[rev-vdW-DF2] Sn2SeTe (Cm), +1% uniaxial strain along [100], other dimensions held: E_strain = 0.461 meV atom⁻¹, stress along the uniaxial loading direction (positive for tension) = 0.519 GPa
[HSE12s] Cs2PdF3Br (Amm2, orthorhombic), ε_biax = -2.25% in the (001) plane: calculated bandgap = 3.74 eV
[HSE] LaAg3O4 (lanthanum silver oxide) (Pm-3n, cubic): volume = 14.3 Å3/atom
[HSE] Ag4SnSiS2Te4 (Cm), +3.6% uniaxial strain along [010]: lattice parameter a = 7.358 Å, b = 13.86 Å, lattice constant c = 6.823 Å, D_calc = 5.506 g/cc, average nearest-neighbour interatomic distance = 2.501 Å, shortest Si–neighbor distance in the first coordination shell = 2.184 Å
[GGA-PBEsol] Fe13Ge3 (iron germanide) (Pm-3m, cubic), -3% uniaxial strain parallel to [111]: lattice parameter a = 5.594 Å, D_calc = 8.962 g/cc, average nearest-neighbour interatomic distance = 2.358 Å, shortest Fe–neighbor distance in the first coordination shell = 2.338 Å, maximum first-shell bond length around iron = 2.464 Å, mean transverse normal strain = 0.598 % [experimental value: unstrained Fe13Ge3 (Pm-3m): a = 5.763 Å]
[r²SCAN] Mg2NbN3 (Cmce): volume = 12.5 Å3/atom
[PET-OMat-S (machine-learned potential)] Zr-Mn-Pt compound ZrMnPt2 (P4/mmm, tetragonal): volume = 16.0 Å3/atom
[LDA] Au-Cu-Ga compound Au3Cu3Ga2 (Pmmm, orthorhombic): E_form = -0.09 eV atom⁻¹
[MS2] AgIn4AlSe8 (silver indium aluminum selenide) (P-42m, tetragonal): volume = 28.2 Å3/atom
[r²SCAN] MgTiBr6 (magnesium titanium bromide) (R-3, rhombohedral): Debye temperature from elastic constants = 232.2 K
[r²SCAN] Ti-Cu compound TiCu5 (F-43m, cubic), +0.5% uniaxial strain parallel to [110]: volume = 12.5 Å3/atom
[mBEEF] Mg2Pt2Si3 (magnesium platinum silicide) (C2/m, monoclinic), with the lattice vectors of Mg2Ni2Si3: near-Fermi-level density of states (DOS, window half-width ≈ 0.2 eV) = 0.239 states/eV per atom
[LDA] AlIn2GaP3Sb (Pm), +1.6% biaxial strain in the (001) plane: calculated E_g^dir = 0.225 eV
[HSE06+D3] CB4Cl6O (R3m, rhombohedral), pressurized to 0.5 GPa: volume = 21.5 Å3/atom [experimental value: CB4Cl6O (R3m) at ambient pressure: volume = 22.69 Å³/atom (292 K, diffraction)]
[optPBE-vdW] MgNi2O3 (magnesium nickel oxide) (C2/m, monoclinic) (remark: doubtful): maximum atom-resolved spin moment = 1.465 μB
[MS1] GaN4 (C2/m): near-Fermi-level density of states (DOS, window half-width ≈ 0.2 eV) = 0.296 states/eV per atom
[GGA-PBEsol] BaFePtP2 (barium iron platinum phosphide) (F222, orthorhombic): near-Fermi-level density of states (DOS, window half-width ≈ 0.4 eV) = 0.657 states/eV per atom, G_Hill = 38.68 GPa, Hill Young's modulus E_H = 98.88 GPa, highest Γ-point phonon frequency of the simulation cell = 392.8 cm-1, maximum atom-resolved spin moment = 1.496 μB, VRH Poisson's ratio = 0.278
[HSE] InBr2I (P6_3/mmc, hexagonal): elastic modulus C11 = 8.96 GPa, elastic modulus C12 = 6.72 GPa, elastic modulus C13 = 10.23 GPa, elastic modulus C33 = 22.80 GPa, elastic modulus C44 = -0.23 GPa
[MACE-MPA-0 (machine-learned potential)] Ca2CeAgS4 (calcium cerium silver sulfide) (P2/m, monoclinic): B_0 = 52 GPa
[r2SCAN+D3(BJ)] Hf2PtSe3Te3 (Cm, monoclinic), +1.6% uniaxial strain parallel to [100]: E_strain = 0.487 meV atom⁻¹, stress along the uniaxial loading direction (positive for tension) = 0.369 GPa
[HSE06+D3(BJ)] C4H3BrN2 (P21/c), at 3 GPa: lowest zone-centre optic mode frequency (negative when imaginary) = 32.29 cm-1
[GLLB-SC] C4H4I2HgN2 (C2/c, monoclinic) (remark: doubtful): m_e* = 0.68 m_e
[WC] AlN (Fm-3m), -2% uniaxial strain along [110] (remark: doubtful): m_e* = 0.40 m_e
[PET-OMat-S (machine-learned potential)] In2Ga3As5 (Cm): volume = 26.1 Å3/atom
[GGA-PBEsol] NbW2CN2 (Amm2, orthorhombic): near-Fermi-level density of states (DOS, window half-width ≈ 0.2 eV) = 0.316 states/eV per atom
[r²SCAN] La3GeS2 (C2/c): near-Fermi-level density of states (DOS, window half-width ≈ 0.4 eV) = 0.339 states/eV per atom
[r²SCAN] Ta-Ni compound TaNi7 (Fm-3m, cubic), with the lattice vectors of CrNi7: net spin moment = 0.27 Bohr magnetons per atom
[HSE] Mg-Ir-Pt-Al compound Mg4IrPtAl2 (P-6m2, hexagonal): E_form = -0.71 eV atom⁻¹
[HSE] SrZrO3 (strontium zirconium oxide) (Cmcm, orthorhombic), pressurized to 5 GPa: calculated bandgap = 5.18 eV
[PET-MAD-S 1.6 (machine-learned potential)] Zr-Ni-Ga compound ZrNiGa (P-62m, hexagonal): volume = 15.6 Å3/atom
[PET-OMat-S (machine-learned potential)] Yb2FeH6 (ytterbium iron hydride) (Fm-3m, cubic): E_form = -0.51 eV atom⁻¹
[PET-OMat-S (machine-learned potential)] YFe2C2 (yttrium iron carbide) (I4/mmm, tetragonal): G_Hill = 81.04 GPa, Hill Young's modulus E_H = 207.3 GPa, elastic modulus C11 = 294.2 GPa, elastic modulus C12 = 69.62 GPa, elastic modulus C13 = 114.2 GPa, elastic modulus C33 = 226.2 GPa